Compound & Space group & System & Functional & Maximum atom-resolved spin moment [μB] & measured \\
\hline
Mn3CuF8 & P-42m & - & DFT (PBEsol) & 4.366 & - \\
MgNiCr4O8 & F-43m & +3.6% biaxial strain in the (111) plane, other dimensions held & DFT (PBE) & 2.840 & - \\
FeCoB2 & P21/m & +2.4% biaxial strain in the (010) plane & vdW-DF-C09 & 0.986 & - \\
VOBrI & - & 2D sheet, on the lattice of NbOBrI & DFT (PBEsol) & 0.701 & - \\
CrN & I4/mmm & -1% uniaxial strain along [001] & revPBE & 2.109 & unstrained CrN (phase not stated): ordered moment 2.36 μB (for Cr, 4.2 K, low-temperature distorted phase, neutron diffraction) \\
monoclinic Li$_3$SbNi$_2$O$_6$ & #15 & +1.5% biaxial strain in the (100) plane & PBEsol+U & 1.692 & unstrained Li3SbNi2O6 (C2/m): ordered moment 1.62 μB (for Ni, low-temperature neutron powder diffraction) \\
MgZnFe4O8 & R3m & - & r2SCAN meta-GGA & 4.090 & - \\
Mn5ZnO8 & F-43m & - & r2SCAN meta-GGA & 4.410 & - \\
FeNiSi2O6 & C2/c & - & r2SCAN meta-GGA & 3.640 & - \\
monoclinic MnFeV$_2$O$_7$ & #5 & - & DFT (PBE) & 3.832 & - \\
orthorhombic Ba$_4$AuMnO$_6$ & #63 & - & PBE+U & 4.180 & - \\
rhombohedral manganese metastannate & #161 & at 2.5 GPa & DFT (PBEsol) & 4.401 & - \\
tetragonal Nb$_9$Co$_4$Ge & #140 & - & DFT (PBE) & 0.000 & - \\
Fe2HfTiO6 & R3 & at 3 GPa & DFT-LDA & 0.000 & - \\
tetragonal Ba$_2$ReCrO$_6$ & #139 & - & r2SCAN meta-GGA & 2.690 & - \\
OsVBa$_{2}$O$_{6}$ & #164 & - & PBE+U & 1.720 & - \\